DFT results

At the PW91 level, a sheet of AlPN2 (C2/m) (2 layers) shows an ionisation energy of 5.7 eV.

At the GGA-PBEsol level, CaZnSnSe4 (Aem2) shows a volume of 27 Å³/atom.

At the PBE+D3(BJ) level, an atomically thin sheet of rhombohedral Hf1 I2 N2 Zr1 (R3m) (1L) shows an average nearest-neighbor distance of 2.451 Å, a distance between the outermost atomic planes of 6.946 Å and a lattice parameter a of 3.692 Å.

In the lab, Ta (Im-3m) shows a volume of 18.01 Å³/atom (diffraction). According to EAM (force field), bcc tantalum has a volume of 18 Å³/atom.

At the GGA-PBEsol level, Ti2GeO6 (C222) shows a calculated E_gap of 3.7 eV.

According to r²SCAN, a neutral antimony vacancy (V_Sb) in monoclinic Al3 As1 Sb2 (Cm) (30-atom supercell) has a mean radial displacement of the defect's first coordination shell (positive outward) of -0.260 Å and a maximum change in position of a host atom of 0.711 Å.

At the PET-MAD-S 1.6 (machine-learned potential) level, a (100)-oriented D022 niobium trialuminide surface (7.7 Å thick film) shows a specific surface energy of 2.1 J/m2.

According to rev-vdW-DF2, a neutral molybdenum-on-iodine antisite (Mo_I) in hexagonal As1 I1 Mo1 (P63mc) (24-atom supercell) has a mean radial displacement of the defect's first coordination shell (positive outward) of -0.135 Å and a maximum change in position of a host atom of 0.138 Å.

According to r²SCAN, a neutral arsenic-on-antimony antisite (As_Sb) in tetragonal Al4 As2 P1 Sb1 (P-42m) (64-atom supercell) has a mean radial displacement of the defect's first coordination shell (positive outward) of -0.139 Å and a maximum change in position of a host atom of 0.139 Å.

According to GGA-PBE, lithium incorporated on the cadmium sublattice (Li_Cd) in tetragonal cadmium aluminate (I41/amd) (on 1 of 4 sublattice sites) (remark: doubtful: the moment doesn't fit the electron count, so bands are partly filled on this k-mesh) has a total spin moment ms of the cell of 0.626 μB and a largest atomic spin magnetic moment of 0.047 μB.

According to WC, alpha-molybdenum digermanide has an average DOS within approximately ±0.4 eV of the Fermi level of 0.145 states/eV per atom.

According to LAK, a neutral native platinum interstitial (Pt_i) in trigonal Al3 Pt2 (P-3m1) (30-atom supercell) (remark: doubtful) has an average DOS within approximately ±0.4 eV of the Fermi level of 0.176 states/eV per atom.

According to WC, a (001)-oriented orthorhombic In1 N3 Sc2 surface (Immm) (19.2 Å thick film) has an ionisation energy of 3.5 eV.

According to PBE+D3(BJ), a neutral selenium vacancy (V_Se) (next to 2 Mo and 1 Nb) in orthorhombic Mo1 Nb2 Se8 W1 (Pmm2) (24-atom cell, chemical potentials of the pure elements) has a defect formation energy of 3.0 eV.

At the rev-vdW-DF2 level, trigonal Hf2 Mo2 Se5 Te3 (P3m1) shows an average DOS within approximately ±0.4 eV of the Fermi level of 0.403 states/eV per atom.

When SiO2 (amorphous) is measured, the mean surface energy is 0.26 J/m² (296 K, total surface energy (enthalpy), heat of solution). At the WC level, a (100)-oriented rutile-type silica surface (10.5 Å thick film) (remark: doubtful: it includes the strain energy of another functional's geometry) shows a specific surface energy of 1.4 J/m2.

According to GGA-PBE, antifluorite lithium sulfide has a maximum phonon frequency at Γ (simulation cell) of 498.8 cm⁻¹.

Measurements on AlTaO4 (C2/m) find a volume of 11.73 Å³/atom (diffraction). According to GGA-PBEsol, orthorhombic aluminum tantalate (Cmmm) has a volume of 10 Å³/atom.

At the r²SCAN level, cobalt incorporated on the palladium sublattice (Co_Pd) in Heusler LiPd2Ge (Fm-3m) (on 1 of 16 sublattice sites) shows a lattice parameter a of 6.007 Å, a mean dopant–neighbour distance over the 8 closest atoms of 2.539 Å and a relative change in volume per atom of -0.996 %.

At the rev-vdW-DF2 level, an atomically thin sheet of monoclinic Mo1 Re1 S4 (Pm) (2L) shows an electron work function of 4.6 eV.

According to GGA-PBE, a (110)-oriented tetragonal N2 Ti1 Zr1 surface (P4/mmm) (4.4 Å thick film) has an electron work function of 2.5 eV.

According to r²SCAN, cadmium incorporated on the aluminum sublattice (Cd_Al) (site 1 of 5) in trigonal Al10 Nb1 W1 (P312) (doped with 10% cadmium) has a lattice parameter a of 5.036 Å, a cell parameter along the c axis of 8.828 Å, a mean dopant–neighbour distance over the 12 closest atoms of 2.876 Å and a relative change in volume per atom of 4.257 %.

According to LDA, a (100)-oriented tetragonal Ag2 Y1 surface (I4/mmm) (7.3 Å thick film) has an electron work function of 3.6 eV.

At the GGA-PBEsol level, a (010)-oriented monoclinic Hf4 Sn1 Zn1 surface (C2/m) (7.3 Å thick film) shows an average nearest-neighbor distance of 2.868 Å, a vertical distance between the film's topmost and bottommost nuclei of 5.841 Å and a shortest interatomic distance of 2.806 Å.